Calculated properties

HSE06 hybrid DFT predicts that Bi2SrBaS5 in Cm, No. 8 (+3.6% shear strain between [100] and [010]) has a theoretical minimum direct band gap of 2.068 eV.

evGW0@r2SCAN predicts that ScRbGeCl6 in P312, No. 149 has a theoretical minimum direct band gap of 6.495 eV.

DD-RSH-CAM predicts that ordered Sc0.5In0.5N in R3m, No. 160 (-1.5% biaxial strain in the (0001) plane) has a theoretical minimum direct band gap of 2.450 eV.

DD-r2SCANH+SOC gives SrCsF3 in R-3c, No. 167 a theoretical minimum direct band gap of 11.78 eV.

DFT (PBEsol) gives BeCd2Mg2Se5 in Imm2, No. 44 a theoretical minimum direct band gap of 1.411 eV.

r2SCAN+D3(BJ) gives ordered Ge0.5Si0.5C in P-6m2, No. 187 (at 4.5 GPa) a theoretical minimum direct band gap of 1.752 eV.

Measurements on unstrained MoTe2 (P63/mmc) find a smallest direct gap of 1.06 eV (spectroscopic ellipsometry). r2SCAN+rVV10 gives hexagonal MoTe2 (+0.5% uniaxial strain along [11-20]) a theoretical minimum direct band gap of 1.065 eV.

HSE06 hybrid DFT gives TlSe-type In0.5Ga0.5Se in I4/mcm, No. 140 a theoretical minimum direct band gap of 0.345 eV.